Calculated properties

According to GGA-PBEsol, B20 osmium monosilicide (ε<sub>biax</sub> = +2% in the (111) plane) has an atomic volume of 13.7 Å³/atom. In the lab, unstrained OsSi (P213) shows a volume of 13.22 Å³/atom (diffraction). According to PET-OMat-S (machine-learned potential), TaMoCo<sub>4</sub> [F-43m] has an atomic volume of 12.3 Å³/atom. According to r²SCAN, monoclinic barium bismuth oxide [C2/m] (ε<sub>biax</sub> = +0.5% in the (001) plane) has a lattice constant a of 10.71 Å, a unit cell dimension b of 6.188 Å, a length of lattice vector c of 6.206 Å, a ρ of 7.837 g/cm^3, an average nearest-neighbor distance ⟨d<sub>NN</sub>⟩ of 2.264 Å and a shortest Bi–X distance (X in the first shell) of 2.136 Å. In the lab, BaBiO3 (perovskite, C2/m) shows a = 4.354 Å (pseudo-cubic cell parameter of monoclinic crystal, powder x-ray diffraction, on the paper's own axes). In the lab, unstrained BaBiO3 (orthorhombic) shows a density of 7.88 g/cm³. At the GFN1-xTB (tight binding) level, GeSi<sub>3</sub> [P2/m] (remark: doubtful: the gap is so narrow that the bands may be crossed or inverted) shows a computed VBM–CBM gap of 0.06 eV. According to r²SCAN, rock-salt NaBr [Fm-3m] has an atomic volume of 26.2 Å³/atom. In experiments on NaBr (Fm-3m), the volume is 26.64 Å³/atom (diffraction). According to RPBE, CuZn2O3 [Cm] (remark: doubtful) has an atomic volume of 12.7 Å³/atom. According to GGA-PBE, CoPtSi<sub>2</sub> [P4mm] (remark: doubtful: it includes the strain energy of another functional's geometry) has a ΔH<sub>f</sub> of -0.46 eV/atom. At the GLLB-SC level, a sheet of BiSnSbS4 (remark: doubtful) shows a harmonic average of the effective mass of holes over crystal directions of 0.352 m_e.